Computed values

[DFT (PBEsol)] ZnSr3Ge3Si2 (#189): N(E) within ~0.2 eV of EF = 0.376 states/eV per atom, Hill-averaged shear modulus GH = 23.38 GPa, E_VRH = 60.03 GPa, stiffness matrix element C11 = 76.69 GPa, stiffness matrix element C12 = 34.75 GPa, stiffness matrix element C13 = 29.19 GPa
[PET-OMat-S (machine-learned potential)] Sn3CaSe4 (#65): lowest optical-branch frequency at the BZ center (negative for an imaginary mode) = -27.05 1/cm
[DFT (PBEsol)] SnGaZn2Au4La2 (#21): calculated energy gap = 0.00 eV
[r2SCAN+D3(BJ)] ordered TlGaS1.5Te0.5 (#156), under an applied pressure of 1 GPa (remark: without LO-TO splitting): highest Γ-point phonon frequency = 283 1/cm
[DFT (PBEsol)] ordered YRh2Al0.5Ga1.5 (#38): incompressibility = 131 GPa
[HSE06 hybrid DFT] Li3SbS4 (I-42m): calculated Eg (direct) = 3.410 eV
[WC] Ca2BaAs2 (#164), with the lattice vectors of BaCa2P2: calculated energy gap = 1.35 eV
[DFT (PBEsol)] ordered CuIn0.5Al0.5SeS (#1): formation energy = -0.59 eV/atom
[DFT (PBEsol)] Ga2Ru3Sr (#191): calculated energy gap = 0.00 eV
[DFT (PBEsol)] ordered In0.4Ga0.6N (#44): polycrystalline longitudinal sound velocity = 6.383 km/s, transverse sound velocity vt of the polycrystalline aggregate = 3.472 km/s, Debye temperature from elastic wave velocities = 491.8 K
[HSE06+D3(BJ)] MoW2S5Se (#8): formation energy = -0.98 eV/atom
[AM05] HfCa2OS3 (#71): calculated energy gap = 1.38 eV
[HSE06 hybrid DFT] Cu2Sb-type MnAlGe (P4/nmm), +2% biaxial strain in the (110) plane (remark: doubtful): V/N = 17.0 Å³ per atom [experiment: unstrained MnAlGe (P4/nmm): volume 15.15 Å³/atom (diffraction)]
[DFT (PBEsol)] Lu2TeSeH2 (#187), periodic 1/1 multilayer: formation energy = -1.26 eV/atom
[HSE06+D3(BJ)] SiP (#166), under an applied pressure of 1.5 GPa: calculated energy gap = 0.31 eV [experiment: SiP (Cmc21) at ambient pressure: band gap 1.71 eV]
[HSE06 hybrid DFT] Al5InAsSb5 (#156): lowest optical-branch frequency at the BZ center (negative for an imaginary mode) = 32.83 1/cm
[r2SCAN+rVV10] Sr3Sc2O6 (I4/mmm): electron effective mass = 1.31 m_e
[r2SCAN meta-GGA] PbSc (#63): volumetric mass density = 8.319 g/cc, mean nearest-neighbour (NN) spacing = 2.981 Å, cell parameter a = 4.256 Å, unit-cell parameter b = 11.11 Å, lattice parameter c = 4.257 Å, average of the 2 shortest interatomic distances from the Pb site = 2.998 Å
[HSE06 hybrid DFT] Ag3YP (#99): V/N = 19.9 Å³ per atom
[DFT (PBEsol)] SnZrTiWS8 (#2): calculated energy gap = 0.00 eV
[PET-OMat-S+D3(BJ) (machine-learned potential)] Zn2Rb2OSe2 (#12), uniaxial strain ε = -1% along [100]: strain-induced change in total energy = 0.619 meV atom⁻¹, tension-positive uniaxial stress = -0.842 GPa
[DFT (PBEsol)] Pb4SeTe3 (P4/mmm): V/N = 32.3 Å³ per atom
[PET-OMAD-S (machine-learned potential)] In3Cu3SiSe8 (#81) (remark: without LO-TO splitting): highest Γ-point phonon frequency = 407 1/cm
[AM05] BaSrZn2Ge2 (P-3m1): V/N = 25.4 Å³ per atom
[SCAN+rVV10] MoW5 (#164): N(E) within ~0.2 eV of EF = 0.452 states/eV per atom
[GFN1-xTB (tight binding)] 2H-WSe2 (#194), +3% strain along the [11-20] axis, no transverse cell relaxation: strain-induced change in total energy = 8.862 meV atom⁻¹, tension-positive uniaxial stress = 4.792 GPa
[DFT (PBEsol)] AlGa2P2As (#8) (remark: doubtful): electron effective mass = 0.38 m_e
[DFT (PBEsol)] In (#139): volumetric mass density = 7.466 g/cc, mean nearest-neighbour (NN) spacing = 3.188 Å, min. NN distance for In = 3.188 Å [experiment: density 7.31 g/cm³ (distorted ccp)]
[WC] TlScZnSSe3 (#1): formation energy = -0.75 eV/atom
[DFT (PBEsol)] AlCdB4 (#71): electrical resistivity at 300 K = 5.8 μΩ cm
[r2SCAN meta-GGA] Zn3La2 (#164), with the lattice vectors of Sr2Zn3 (remark: doubtful): Drude plasma frequency for light polarized along c = 1.741 eV
[DFT (PBEsol)] AuTa (#67): transverse sound velocity vt of the polycrystalline aggregate = 1.276 km/s, Debye temperature from elastic wave velocities = 167.2 K